1. ordered ZrCuSn0.5Si0.5P (space group P-4m2): r²SCAN average volume per atom 16.3 Å³/atom
2. VRh (space group Cmmm): PET-OMat-S (machine-learned potential) average volume per atom 13.7 Å³/atom; vs measured: VRh (P4/mmm): volume = 13.58 Å³/atom (diffraction)
3. FeCu3Se4 (space group P-43m): HISS average volume per atom 21.8 Å³/atom
4. Al2S2Te (space group I41md): HSE (remark: doubtful: two programs disagree under PBEsol) average volume per atom 25.7 Å³/atom
5. AlNb (space group P4/mmm): BLYP average volume per atom 17.4 Å³/atom
6. RhSrO (space group P42/mmc): r²SCAN average volume per atom 18.1 Å³/atom
7. Co2PtCuO4 (space group P2/m), 1:1 superlattice: r²SCAN average volume per atom 10.0 Å³/atom
8. NbSeS (space group P3m1), 3:3 superlattice: rev-vdW-DF2 average volume per atom 20.3 Å³/atom
9. InAgSeS (space group R3m), 1:1 superlattice: HSE average volume per atom 21.4 Å³/atom
10. In2ZnGeAs4 (space group I-42m): PET-MAD-S 1.6 (machine-learned potential) average volume per atom 25.4 Å³/atom
11. Zn2Ru2Y4BC (space group Pmma), 2:2 superlattice: MACE-MPA-0 (machine-learned potential) average volume per atom 19.9 Å³/atom
12. Al2Co3Ni (space group P4/mmm): PET-OMat-S (machine-learned potential) average volume per atom 11.4 Å³/atom